Computed values

Compound & Space group & Case & Functional & Remark & Result & experiment \\
\hline
Pd3Au2Ga2 & C2/m & - & PET-OMat-S (machine-learned potential) & - & volume 16.7 Å³ per atom & - \\
Be3MgTe4 & No. 215 & - & PET-OMat-S (machine-learned potential) & - & volume 25.6 Å³ per atom & - \\
CaF6Ni & No. 148 & - & r2SCAN+rVV10 & doubtful & mean electron mass 4.56 electron masses & - \\
1T-PtS2 & - & +4.5% shear strain between [11-20] and [0001] & optB88-vdW & - & energy relative to the unstrained cell 3.030 meV/atom; shear stress 1.121 GPa & - \\
V6SnSb & Pm-3 & - & MS-PBEl & doubtful: the cells may be in different spin or electronic states, so their differences needn't come from the stated change & density of states within about 0.2 eV of the Fermi level 1.004 states/eV per atom & - \\
CsRbLa2O4 & P-6m2 & -3% uniaxial strain along [1-100], other dimensions held & HSE06 hybrid DFT & - & onset of strong absorption (10 per μm) 5.664 eV; reflectance at 589 nm 9.509 %; refractive index at 589 nm 1.892; extinction coefficient at 589 nm 0.000; refractive index at 193 nm 2.268; extinction coefficient at 193 nm 0.349 & - \\
Sc4AsSe3 & Cmmm & - & GGA-PBEsol & - & density of states within about 0.2 eV of the Fermi level 0.471 states/eV per atom & - \\
NaBa2O6At & Fm-3m & - & GGA-PBEsol & - & energy of formation -1.83 eV per atom & - \\
BaCoP2V & No. 119 & at 1.5 GPa & WC & - & density of states within about 0.2 eV of the Fermi level 0.893 states/eV per atom; spin polarisation near the Fermi level 36.01 %; largest spin moment on one atom 0.628 μB & - \\
Cu6IrNi & No. 123 & +1% biaxial strain in the (001) plane & GGA-PBEsol & - & density of states within about 0.2 eV of the Fermi level 0.710 states/eV per atom; energy relative to the unstrained cell 0.306 meV/atom; mean in-plane stress, positive in tension 0.628 GPa & - \\
orthorhombic perovskite GaNdO3 & - & - & LAK & - & net moment 0.60 μB per atom & - \\
I3Sc & No. 176 & started as P63 & HSE06+D3 & - & computed band gap 2.72 eV & - \\
C7H13Cl2N & No. 19 & - & rVV10 & - & volume 9.1 Å³ per atom & volume 9.96 Å³/atom (293 K, diffraction) \\
AlPtRuTi & No. 119 & - & GGA-PBEsol & - & elastic Debye temperature 428.2 K & - \\
PdSe3SnTe & No. 4 & +2% uniaxial strain along [010], other dimensions held & GGA-PBEsol & - & computed band gap 0.00 eV & - \\
IrNi3Cu3Al & R3m & - & GGA-PBEsol & - & energy of formation -0.06 eV per atom & - \\
Nb2Co3Zn2 & R-3m & spins alternating (10-10) planes & HISS & - & computed band gap 0.00 eV & - \\
Co2GaNi & No. 123 & - & r2SCAN meta-GGA & - & lattice constant a 3.447 Å; lattice constant c 3.832 Å; density 8.983 g/cm³; mean distance to the nearest neighbour 2.437 Å & - \\
As2Se2SnTe2 & No. 119 & - & PET-OMat-S (machine-learned potential) & without LO-TO splitting & top optical phonon 152 cm⁻¹ & - \\
antiperovskite InNTi3 & - & -2.4% biaxial strain in the (111) plane & mBEEF & - & computed band gap 0.00 eV & - \\
Hf3O10Sr4 & No. 139 & -0.5% biaxial strain in the (110) plane & GGA-PBEsol & - & computed band gap 3.60 eV & - \\
PrAgO3 & R-3c & - & SevenNet-0 (machine-learned potential) & - & energy of formation -1.61 eV per atom & - \\
CsNa2OSe3Ta & No. 8 & - & HSE06 hybrid DFT & - & shortest distance from O to its first shell of neighbours 1.788 Å; longest distance from O to its first shell of neighbours 1.788 Å & - \\
CaGe4LaRu4 & No. 123 & - & r2SCAN meta-GGA & - & lowest optical phonon at the zone centre (negative if imaginary) 70.04 cm⁻¹ & - \\